compound	space group	system	measured	functional	heat of formation [eV/atom]
CaO7Ti2Y2	Cm	-	-	r2SCAN+U	-3.5
Co3NiS4	P-3m1	-	-	r2SCAN+rVV10	-0.5
MnNiO2	P3m1	-	-	DFT (r2SCAN)	-1.4
CNNb2	R-3m	-	-	DFT (r2SCAN)	-0.9
La2SiO5	C2/c	no spin	-	DFT (r2SCAN)	-3.6
CaH18Ru3Sr5	P3m1	-	-	DFT (r2SCAN)	-0.7
CoFeSi	Pnma	-	-	DFT (r2SCAN)	-0.3
GeS2	Fd-3m	-	GeS2 (P21/c): formation enthalpy = -125 kJ/mol (at 298 K, by fluorine bomb calorimetry)	r2SCAN+rVV10	-0.3
BaO3Zn2	Immm	treated as non-magnetic	-	DFT (r2SCAN)	-2.0
Sc6Ir2B	P21/c	no spin	-	DFT (r2SCAN)	-0.6
Co3Pt7	C2/m	-	-	DFT (r2SCAN)	-0.1
CuLaSiTa	Pmma	-	-	DFT (r2SCAN)	-0.4
GeO5W	Pmc21	-	-	DFT (r2SCAN)	-2.0
Ga3La3Th2	P4/mbm	treated as non-magnetic	-	DFT (r2SCAN)	-0.5
Zr2RuO6	P42/mnm	-	-	DFT (r2SCAN)	-2.8
BaMg3O4	Pmmn	-	-	DFT (r2SCAN)	-2.9